{"formula": "Ru₂Mn₂O₇", "sg": "Fd-3m", "xc": "PBE+U", "maximum spin magnetic moment on a single atom [μB]": 4.550}
{"formula": "indium monotelluride", "case": "isolated sheet, lattice fixed to that of InSe", "xc": "r2SCAN", "E_vac − E_VBM [eV]": 5.27}
{"formula": "ordered Zr₀.₅Ti₀.₅O₂", "sg": "F-43m", "xc": "PBE", "average volume per atom [Å³/atom]": 28.0}
{"formula": "ordered W₀.₅Mo₀.₅O₃", "sg": "P2₁", "case": "+1% (001) biaxial strain", "xc": "PBEsol", "average volume per atom [Å³/atom]": 14.0}
{"formula": "CrMoO₆", "sg": "Amm2", "xc": "PBEsol", "a-axis lattice constant [angstrom]": 6.888, "lattice parameter b [angstrom]": 5.664, "unit-cell edge length c [angstrom]": 5.641, "volumetric mass density [g/cm3]": 3.682, "mean distance to the closest neighbouring atom [angstrom]": 1.684, "shortest Cr–neighbor distance in the first coordination shell [angstrom]": 1.579}
{"formula": "ordered InP₀.₅As₀.₅", "sg": "P3m1", "xc": "PET-OMAD-S (machine-learned potential)", "formation energy [eV per atom]": -0.19}
{"formula": "ordered Sn₀.₅Si₀.₅O₂", "sg": "Cmmm", "case": "-1% (001) biaxial strain", "xc": "PBEsol", "strain energy per atom [meV/atom]": 2.982, "mean in-plane stress σ∥ (positive = tensile) [GPa]": -4.370}
{"formula": "Bi₃AsSe₆", "case": "isolated sheet, uniaxial ε = +1.2% along the shortest lattice translation", "xc": "PBE", "strain energy per atom [meV/atom]": 0.715, "uniaxial membrane stress (negative in compression) [N/m]": 0.737}
{"formula": "FeScTe₃", "sg": "Pm-3m", "xc": "PET-OMat-S (machine-learned potential)", "formation energy [eV per atom]": 0.12}
{"formula": "ordered TiSi₀.₅Ge₀.₅", "sg": "C2/m", "case": "-1.2% (001) biaxial strain", "xc": "PBEsol", "longest center-to-vertex distance in the Si coordination polyhedron [angstrom]": 3.079, "strain perpendicular to the (001) plane [%]": 1.666}
{"formula": "CoSrTeO₂", "sg": "P4/mmm", "xc": "PBEsol", "magnetic moment per atom [Bohr magnetons per atom]": 0.00}
{"formula": "Al₂NiRu", "sg": "P4/mmm", "xc": "r2SCAN", "average volume per atom [Å³/atom]": 12.6}
{"formula": "Pb8C7Ge", "sg": "P3m1", "xc": "LDA", "N(E) within ~0.4 eV of EF [states/eV per atom]": 0.199}
{"formula": "HfVO4", "sg": "P21/c", "case": "+1.6% uniaxial strain along [010], other dimensions held", "xc": "PBEsol", "magnetic moment per atom [Bohr magnetons per atom]": 0.17}
{"formula": "Hf₂TaZrN₄", "sg": "R-3m", "xc": "PET-OMAD-S (machine-learned potential)", "K0 [GPa]": 258}
{"formula": "WTi", "sg": "Pm-3m", "case": "uniaxial strain ε = -1.2% along [111]", "xc": "SevenNet-0 (machine-learned potential)", "remark": "without LO-TO splitting", "highest-frequency Γ mode without LO–TO splitting [cm^-1]": 170}
{"formula": "NaCs₅Se₃", "sg": "P-62m", "xc": "PET-OMAD-S (machine-learned potential)", "average volume per atom [Å³/atom]": 43.8}
{"formula": "anatase-type ZrO2", "sg": "I41/amd", "xc": "PBEsol", "average volume per atom [Å³/atom]": 14.2, "expt.": "ZrO2 (P21/c): volume 11.74 Å³/atom (diffraction)"}
{"formula": "Al3PAs2", "sg": "Imm2", "xc": "PET-OMAD-S (machine-learned potential)", "remark": "without LO-TO splitting", "highest-frequency Γ mode without LO–TO splitting [cm^-1]": 413}
{"formula": "TiPtSi", "sg": "F-43m", "case": "-1% uniaxial strain along [001]", "xc": "GW (G0W0 from PBEsol)", "calculated bandgap [eV]": 1.23}
{"formula": "Li6O2ClBr", "sg": "P4/mmm", "case": "+2% biaxial strain in the (001) plane", "xc": "PBEsol", "remark": "without LO-TO splitting", "highest-frequency Γ mode without LO–TO splitting [cm^-1]": 597}
{"formula": "TaN", "sg": "P63/mmc", "xc": "AM05", "remark": "doubtful", "mean Fermi velocity ⟨vF⟩ [10⁵ m/s]": 4.910}
{"formula": "Y2AlN3", "sg": "I4/mmm", "xc": "PET-OMat-S (machine-learned potential)", "average volume per atom [Å³/atom]": 13.2}
{"formula": "ordered MoS₀.₇₅Se₀.₇₅Te₀.₅", "sg": "Pm", "xc": "HSE06", "calculated minimum direct energy gap [eV]": 1.475}
{"formula": "Ga₂Sc₂Li", "sg": "P4/mbm", "case": "+1.2% (100) biaxial strain", "xc": "r²SCAN+rVV10", "N(E) within ~0.2 eV of EF [states/eV per atom]": 0.689}
{"formula": "moissanite-6H (silicon carbide)", "case": "initially P63mc", "xc": "Vashishta (force field)", "average volume per atom [Å³/atom]": 10.3, "expt.": "volume 10.36 Å³/atom (6-layer polytype, diffraction)"}
{"formula": "NiCoMn", "sg": "P3m1", "xc": "PBEsol", "average volume per atom [Å³/atom]": 10.7}
{"formula": "InLi₂Tm", "sg": "Fm-3m", "case": "lattice fixed to that of TmAu₂In", "xc": "PBE+U", "magnetic moment per atom [Bohr magnetons per atom]": 0.38}
{"formula": "HfSSe", "sg": "P3m1", "case": "P3m1 ordered phase, 50% dissimilar pairs", "xc": "r2SCAN", "remark": "doubtful: it includes the strain energy of another functional's geometry", "E − E(P3m1 order, 25% unlike pairs) [meV/atom]": -2.416}
{"formula": "antimony telluride", "sg": "R-3m", "xc": "PBE+D3(BJ)", "frequency of the lowest Γ-point optical mode (negative values denote imaginary frequencies) [cm^-1]": 52.22}
{"formula": "rock-salt scandium monosulfide", "xc": "PBE", "remark": "without LO-TO splitting", "highest-frequency Γ mode without LO–TO splitting [cm^-1]": 304}
{"formula": "ZrS2", "sg": "P42/nmc", "xc": "PW91", "average volume per atom [Å³/atom]": 20.8}